At the DFT-r2SCAN level, Ag1 Al2 Co1 [P4/mmm] (+2% uniaxial strain along [001]) shows a mean atomic volume of 13.9 Å³/atom.

At the SevenNet-0 (machine-learned potential) level, Ge1 O6 Si2 [C2] (+3.6% biaxial strain in the (001) plane) shows a mean atomic volume of 14.5 Å³/atom.

In the lab, SiC (P3m1) shows a volume of 10.34 Å³/atom (diffraction). According to PET-OMat-S (machine-learned potential), 15R-silicon carbide has a mean atomic volume of 10.5 Å³/atom.

At the MACE-MPA-0 (machine-learned potential) level, Cl2 F4 K2 Ta1 [P4/mmm] shows a mean atomic volume of 22.3 Å³/atom.

Measurements on Fe (Im-3m) find a volume of 11.64 Å³/atom (10 K, diffraction). According to DFT-r2SCAN, bcc iron [Im3̄m] has a mean atomic volume of 11.7 Å³/atom.

At the DFT-r2SCAN level, Al1 Cd7 [P4/mmm] shows a mean atomic volume of 21.3 Å³/atom.

According to GFN1-xTB (tight binding), C1 Ge3 Si3 Sn1 [Pm] (+3% biaxial strain in the (001) plane) has a mean atomic volume of 20.9 Å³/atom.

According to PET-OMAD-S (machine-learned potential), InGaAlP3 [P3m1] has a mean atomic volume of 21.9 Å³/atom.

At the rev-vdW-DF2 level, GeSi2C2 [R3m] shows a mean atomic volume of 13.0 Å³/atom.

At the CHGNet 0.3.0 (machine-learned potential) level, Sr2AlSbO6 [Fm-3m] shows a mean atomic volume of 12.2 Å³/atom.

According to DFT-r2SCAN, Ta1 Ti1 [Pmmn] has a mean atomic volume of 17.8 Å³/atom.

According to PET-OMat-S (machine-learned potential), C14 HfFe₂ (+1.5% uniaxial strain along [0001]) has a mean atomic volume of 14.0 Å³/atom.

According to PET-OMat-S (machine-learned potential), Al1 Ga1 Ni6 [P4/mmm] (at 4.5 GPa) has a mean atomic volume of 11.1 Å³/atom.

According to DFT-PBEsol, Bi2 Ge1 Sn1 Te5 [Cm] (+1.2% uniaxial strain along [100]) has a mean atomic volume of 32.7 Å³/atom.

At the rev-vdW-DF2 level, Pd1 S1 Se1 [P2₁/c] (+1% uniaxial strain along [001]) shows a mean atomic volume of 20.2 Å³/atom.

As measured, HfO2 (P21/c) has a volume of 11.53 Å³/atom (diffraction). At the rev-vdW-DF2 level, anatase hafnia [I4₁/amd] shows a mean atomic volume of 13.8 Å³/atom.

According to MACE-MPA-0+D3(BJ) (machine-learned potential), Al1 Ga1 N4 Y2 [P2/m] has a mean atomic volume of 11.5 Å³/atom.

Experiment gives GaTe (C2/m) a volume of 29.94 Å³/atom (diffraction). At the DFT (LDA) level, GaTe (gallium telluride) [F4̄3m] shows a mean atomic volume of 33.4 Å³/atom.

In the lab, unstrained NiSi2 (Fm-3m) shows a volume of 13.17 Å³/atom (diffraction). At the DFT-PBE level, NiSi₂ (nickel disilicide) [Fm3̄m] (-1.5% uniaxial strain along [001]) shows a mean atomic volume of 13.6 Å³/atom.

At the DFT-PBEsol level, Ag1 La1 O3 [Pm3̄m] (at 5 GPa) shows a mean atomic volume of 12.8 Å³/atom.

Experimentally, unstrained Cu3Sn (Pmmn) has a volume of 14.05 Å³/atom (diffraction). At the PET-OMAD-S (machine-learned potential) level, Cu3Ti-type Cu₃Sn (+1.5% biaxial strain in the (001) plane) shows a mean atomic volume of 13.9 Å³/atom.

According to DFT-PBEsol, In1 N3 Sc2 [I4/mmm] (+0.75% uniaxial strain along [110]) has a mean atomic volume of 11.7 Å³/atom.

According to PBE+D3(BJ), O1 S3 Zn4 [Cm] has a mean atomic volume of 17.5 Å³/atom.

At the CHGNet 0.3.0 (machine-learned potential) level, S1 Se1 Sn2 [Pmm2] (-1% biaxial strain in the (001) plane) shows a mean atomic volume of 26.4 Å³/atom.

According to DFT-r2SCAN, Ge1 Si3 Ta1 Ti3 [Pm] has a mean atomic volume of 15.1 Å³/atom.

In experiments on ZnS (P63mc), the volume is 19.81 Å³/atom (diffraction). At the DFT-PBEsol level, wurtzite ZnS [P63mc] shows a mean atomic volume of 19.2 Å³/atom.

According to DFT-PBE, Ag1 As1 F4 [Cmmm] has a mean atomic volume of 16.8 Å³/atom.

At the r2SCAN+D3(BJ) level, Ag1 Cl1 I1 Na1 [P4/mmm] shows a mean atomic volume of 25.9 Å³/atom.

According to DFT-PBE, Mn1 O3 Sb1 [C2/c] (spins alternating (100) planes) has a mean atomic volume of 13.3 Å³/atom.

According to SevenNet-0 (machine-learned potential), Nb1 O6 Ru1 Sr2 [C2/m] (-2% uniaxial strain along [010]) has a mean atomic volume of 12.9 Å³/atom.

Experimentally, AgF (Fm-3m) has a volume of 14.89 Å³/atom (diffraction). According to DFT-PBE, rock salt silver(I) fluoride has a mean atomic volume of 15.9 Å³/atom.

According to PET-OMAD-S+D3(BJ) (machine-learned potential), kochkarite (PbBi₄Te₇) has a mean atomic volume of 31.6 Å³/atom.